orthorhombic ZnBeSe₂ (Pmc2₁) was studied in MACE-MPA-0 (machine-learned potential) (remark: without LO-TO splitting), where its ω_max(Γ) equals 498 cm^-1.

Within PET-OMAD-S (machine-learned potential), cubic PtMgCdSb (F-43m) is found to have a volume of 19 Å3/atom.

Within EAM (force field), monoclinic Pd₃NiCo₂Fe₆ (C2/m) is found to have a bulk modulus K of 154 GPa.

Within PBEsol, rhombohedral Al₂In₂As₃Sb (R3m) ([1-100] axis strained uniaxially by +1%) is found to have a lowest optical phonon frequency at Γ (imaginary shown as negative) of 28.79 cm^-1.

Within r2SCAN, rhombohedral perovskite NbKO₃ ((10-10) plane strained biaxially by +1%) (remark: without LO-TO splitting) is found to have an ω_max(Γ) of 611 cm^-1. In experiments on unstrained NbKO3 (R3m), the highest zone-centre phonon is 600 cm⁻¹ (A1(TO) frequency).

Within r2SCAN, hexagonal AgBaP (P6₃/mmc) is found to have a lattice parameter a of 4.497 Å, a unit-cell parameter c of 8.948 Å, a crystallographic density Dx of 5.851 g cm⁻³ and an avg. NN distance rNN of 2.873 Å. As measured, it has a = 4.496 Å (X-ray diffraction).

Ag2ZrF6 (P-31m) was studied in B1WC, where its calculated band gap equals 4.1 eV.

Within r2SCAN, rhombohedral Ag₃NaK₂Sb₂ (R-3m) is found to have a conduction-band effective mass of 0.34 m_e.